When Ru2RhAl3 in Pmmm is calculated with PET-OMat-S (machine-learned potential), the energy of formation is -0.8 eV per atom.

When Co1 Cu4 Ni2 Pt1 in No. 99 is calculated with GGA-PBE, the energy of formation is 0.1 eV per atom.

When Nb1 Se6 Sr2 Ti1 in No. 164 is calculated with GGA-PBE, the energy of formation is -1.3 eV per atom.

When LiAgCSe3 in Cc is calculated with MACE-MPA-0 (machine-learned potential), the energy of formation is 0.0 eV per atom.

When S2 Se5 Sn7 in No. 12 is calculated with PET-MAD-S 1.6 (machine-learned potential), the energy of formation is -0.4 eV per atom.

We ran GGA-PBE on Ag1 Li1 O6 Ta2 in No. 146 and found that its energy of formation is -2.4 eV per atom.

When Sn6S in P-31c is calculated with GGA-PBEsol (remark: doubtful: it includes the strain energy of another functional's geometry), the energy of formation is -0.1 eV per atom.

When Hf1 O6 Sn1 Sr1 Ti1 in No. 216 is calculated with GGA-PBE, the energy of formation is -2.8 eV per atom.

We ran PET-OMat-S (machine-learned potential) on Al1 As6 Ga2 In3 in No. 157 and found that its energy of formation is -0.3 eV per atom.

When Hf1 N2 W1 in No. 156 is calculated with GGA-PBE (remark: doubtful), the energy of formation is -0.6 eV per atom.

When Ge1 Ir6 Si1 Ta1 in No. 174 is calculated with LDA (remark: doubtful: it includes the strain energy of another functional's geometry), the energy of formation is -0.3 eV per atom.

When Al2 B2 N3 P1 in No. 156 is calculated with LDA (remark: doubtful: it includes the strain energy of another functional's geometry), the energy of formation is -0.7 eV per atom.

When bixbyite In₂O₃ in No. 206 is calculated with r2SCAN+D4, the energy of formation is -1.9 eV per atom. Experimentally, it has a formation enthalpy of -925.8 kJ/mol (298 K, Kubaschewski thermochemical tables).

When Al2 Ge1 Ni9 in No. 164 is calculated with GGA-PBEsol, the energy of formation is -0.4 eV per atom.

We ran GGA-PBEsol on In7 Pt3 in No. 229 (remark: doubtful: it includes the strain energy of another functional's geometry) and found that its energy of formation is -0.4 eV per atom.

When Cs2 I6 Pb1 Sn1 in No. 123 is calculated with r2SCAN+rVV10, the energy of formation is -1.3 eV per atom.